Within RPBE against the same structure, MgPtGe in F-43m (compare: structure) is found to have a DFT-RPBE total energy minus that of the lower structure reported for this attempt of 38 meV atom⁻¹.
wurtzite aluminium antimonide was studied in HSE06, where its calculated E_g^dir equals 1.64 eV and its calculated electronic band gap E_g with SOC included equals 1.41 eV. Experimentally, AlSb (F-43m) has a smallest direct gap of 2.22 eV. Experimentally, AlSb (zincblende, F-43m) has a band gap of 1.63 eV.
lead disulfide in I4/mcm, #140 was studied in r²SCAN, where its average electron effective mass equals 0.20 m0.
Within r²SCAN, MoTi4B2 in Cmmm, #65 is found to have a magnetization M of 0.00 Bohr magnetons per atom.
Within r²SCAN, PdMg2Ba in Cmcm, #63 is found to have a formation energy of -0.43 eV/atom.
Cu3Al3Ge8Se14 in C2 was studied in r²SCAN, where its formation energy equals -0.37 eV/atom.
Within HSE06 with spin-orbit coupling, In2Bi2Te3Se2 in R-3m, #166 is found to have an energy gap E_g from HSE06 with spin-orbit interaction of 0.02 eV and an E_inv (HSE06, negative for inverted bands) of -0.02 eV.
Within optB86b-vdW, diantimony tritelluride in C2/m, #12 is found to have a formation energy of -0.11 eV/atom. In experiments on Sb2Te3 (trigonal, R-3m), the formation enthalpy is -57 kJ/mol.
Within r²SCAN+rVV10, Bi2HgCs6 in Fm-3m, #225 is found to have a density of 5.13 g cm⁻³, a cohesive energy of 1.38 eV/atom and a Fermi-level density of states of 1.017 per eV per atom.
Within r²SCAN, of the electrons alone, Ba2CaCl6 in Immm is found to have a Δn of 0.006 and a refraction index of 1.692.
AlTi4GeC2 in P-6m2, #187 was studied in PBEsol, where its resistivity of a square wire of width 8 nm at room temperature equals 25.2 μΩ-cm.
Sr2Tl3In3 in P-6m2 was studied in r²SCAN, where its formation energy equals -0.37 eV/atom.